Calculated properties

crystal	space group	case	functional	calculated band gap [eV]	measured
CuLiRbAs	P2₁/m	-	HSE06	1.35	-
CuScSrTe₃	P2₁/m	(010) surface plane, 4.2 Å film	LDA	1.77	-
NiPt₂Fe₃	C2/m	(100) surface plane, 6.4 Å film	HSE06	0.00	-
Bi₂In₂Au₃	C2/m	(110) surface plane, 4.1 Å film	mBEEF	0.00	-
La₂GeS₅	Pbam	(100) surface plane, 7.7 Å film	HSE06	1.43	-
ThCr2Si2-type Co₂RbSe₂	-	(100) surface plane, 7.6 Å film	r2SCAN	0.00	-
OsRuTe₄	P2/m	-	r2SCAN	0.62	-
HfGeO4	P21212	(001) surface, 11.0 Å film	sX-LDA	3.25	-
RaI₄	P-1	(100) surface plane, 11.6 Å film	r2SCAN	1.96	-
Zn₆Ag₃Au₂	-	(001) film, about 10 Å thick (on the ordered crystal's own axes), with Hg for the outermost Au	HSE06	0.00	-
Ca₂PBr	R-3m	-	HSE12	2.53	-
Pt₄CoV₅	P4/mmm	-	HSE06	0.00	-
AlGa₃P₃Sb	R3m	-	sX-LDA	0.15	-
NbTa₇C₄	Pm	-	PBEsol	0.00	-
CoNi2	Immm	(001) surface, 14.7 Å film	HSE06	0.00	-
CsPSSe₂	Immm	-	LDA	1.27	-
RuB₂	Pmmn	(110) surface plane, 4.9 Å film	r2SCAN	0.00	bulk RuB2 (orthorhombic layered, puckered boron honeycomb, Pmmn): band gap 0 eV (metallic, no gap)
ZnHgSe₂	Pna2₁	-	HSE06	1.01	-
SnZr₈	-	(110) film, about 14 Å thick ({100} on the underlying cubic axes), with Ti for the outermost Zr	HSE06	0.00	-
NbTi₂Si₆	C222	-	BEEF-vdW	0.00	-
Al4B2N2AsP3	P1	-	MGGAC	1.04	-
AlZnV₂Ti₂C₂	Imm2	-	HSE06	0.00	-
Ti5WCo4	P4/mmm	(101) surface, 11.8 Å film	HSE06	0.00	-
Mn₄NbP₂	P4₂/mnm	(100) surface plane, 6.7 Å film	r2SCAN	0.00	-
AlAu₂Sr₂	Fdd2	(100) surface plane, 5.4 Å film	HSEsol	0.00	-
Mn2FeAl3	P4/mmm	(101) surface, 5.4 Å film	PBEsol+SOC	0.00	-
InCuAuTi	F-43m	(110) surface plane, 4.5 Å film	PBEsol	0.00	-
CoSc₅	C2/m	-	HSEsol	0.00	-
Y3Cu4Zn2	C2/m	(010) surface, 6.4 Å film	HSE06	0.00	-
AgAsO₃	C2/m	(110) surface plane, 4.1 Å film	HISS	3.94	-
NbRu2Fe	P4/mmm	(110) surface, 6.6 Å film	HSE06	0.00	-
Pt₂CoGe₄	C2/m	(010) surface plane, 8.3 Å film	r2SCAN+rVV10	0.00	-